DFT results

monoclinic WO2 (P21/c) was studied in r2SCAN+U, where its volume per atom equals 11.3 Å3/atom. Experimentally, WO2 (P21/c) has a volume of 11.09 Å³/atom (diffraction).
Within HSE06, SnO2 (C2/m, #12) is found to have a volume per atom of 12.7 Å3/atom. In experiments on SnO2 (P42/mnm), the volume is 11.97 Å³/atom (diffraction).
TaAuAgNaO4 (P2/c, #13) was studied in HSE06, where its volume per atom equals 14.6 Å3/atom.
ordered In0.25Al0.75N (I-42m, #121) was studied in r2SCAN, where its volume per atom equals 11.5 Å3/atom.
Within r2SCAN+rVV10, ZnCdLiTe3 (P-3m1, #164) is found to have a volume per atom of 29.3 Å3/atom.
Within r2SCAN, ordered BeTe0.25S0.75 (Pmn21, #31) is found to have a volume per atom of 16.3 Å3/atom.
TlRb2AsO3 (P213, #198) was studied in r2SCAN, where its volume per atom equals 22.5 Å3/atom.
Within r2SCAN, CoMn15Ca8P16 (P1, #1) is found to have a volume per atom of 19.3 Å3/atom.
AuC12F23 (P1, #1) (nonmagnetic calculation) was studied in rev-vdW-DF2, where its volume per atom equals 14.0 Å3/atom.
Within r2SCAN, Zr3P2S2 (Cmmm, #65) is found to have a volume per atom of 20.3 Å3/atom.
CaAl2O4 (P21/m) was studied in r2SCAN, where its volume per atom equals 10.3 Å3/atom. Measurements on CaAl2O4 (P21/c) find a volume of 12.76 Å³/atom (diffraction).
Within r2SCAN, Sc7ThN8 (P4/mmm) is found to have a volume per atom of 12.3 Å3/atom.
Within r2SCAN, Nb3HfPb3TlO13 (R3, #146) is found to have a volume per atom of 14.7 Å3/atom.
Within r2SCAN+rVV10, NaTa4Ni20Cu4Te4 (I4/mmm) is found to have a volume per atom of 14.0 Å3/atom.
Within r2SCAN, GaPbLiF6 (P-31c, #163) is found to have a volume per atom of 13.5 Å3/atom.
Be3Se2S (Cmc21) was studied in r2SCAN+rVV10, where its volume per atom equals 16.1 Å3/atom.
Sc2Y2O (P4/mmm, #123) was studied in r2SCAN+rVV10, where its volume per atom equals 21.6 Å3/atom.
Within r2SCAN, Zr15Pd2Mg31O64 (Pm, #6) is found to have a volume per atom of 12.9 Å3/atom.
Within r2SCAN, LiNi4Co4Ga3O16 (P-4m2) is found to have a volume per atom of 9.5 Å3/atom.
Within r2SCAN+rVV10, In26MoLiP26 (R3m, #160) is found to have a volume per atom of 24.9 Å3/atom.
Ni3Co2 (P4132, #213) was studied in r2SCAN, where its volume per atom equals 10.8 Å3/atom.
Ti9Si2C6 (P-31m, #162) was studied in r2SCAN, where its volume per atom equals 12.6 Å3/atom.
Within HSE06, SnMgN2 (Pna21, #33) is found to have a volume per atom of 13.8 Å3/atom.
NiMnFeNbO6 (R3) was studied in r2SCAN+rVV10, where its volume per atom equals 10.6 Å3/atom.